monoclinic RuCoNi2Si8 (P2/m, monoclinic) by LAK → volume 13.5 Å³/atom
CuCo2InO4 (C2/m), +2% biaxial strain in the (001) plane by DFT (PBEsol) → lattice constant a 12.61 Å, lattice constant b 2.900 Å, lattice constant c 4.807 Å, density 6.881 g/cm³, mean distance to the nearest neighbour 1.952 Å, shortest distance from Cu to its first shell of neighbours 2.102 Å
orthorhombic lead(II) zirconate (Pnma, orthorhombic) by r2SCAN meta-GGA → volume 14.1 Å³/atom; vs experiment: PbZrO3 (Pbam): volume 14.25 Å³/atom (300 K, diffraction)
Chevrel-phase NaMo6Se8, at 2 GPa by r²SCAN+rVV10 → density of states within about 0.4 eV of the Fermi level 0.496 states/eV per atom
TaNbW2Mo2 (Amm2), +1.6% biaxial strain in the (100) plane by DFT (PBEsol) → longest distance from Mo to its first shell of neighbours 3.261 Å, strain normal to the (100) plane -1.153 %
trigonal NbCrC (P3m1, trigonal) by SevenNet-l3i5 (machine-learned potential) → lowest optical phonon at the zone centre (negative if imaginary) 155.8 cm⁻¹
Sr2TiSnO6 (P4/mmm), at 8 GPa by HSE06 hybrid DFT → calculated band gap 4.65 eV
ZrTiCl8 (P2) by GW (G0W0@PBE) → calculated smallest direct gap 5.064 eV
cubic ordered Sc0.75In0.25N (Pm-3m, cubic), at 20 GPa by WC (remark: doubtful: so small a gap may close between the k-points) → calculated band gap 0.09 eV
HfTiCo3GeSi3 (Pm) by DFT (PBE) → calculated band gap 0.00 eV
SiO2 (Fd-3m), -1.2% uniaxial strain along [111] by DFT (PBE) → energy relative to the unstrained cell 1.715 meV/atom, uniaxial stress, positive in tension -2.458 GPa
orthorhombic TaMo3As4 (Cmc2_1, orthorhombic) by DFT (PBE) → density of states within about 0.4 eV of the Fermi level 0.610 states/eV per atom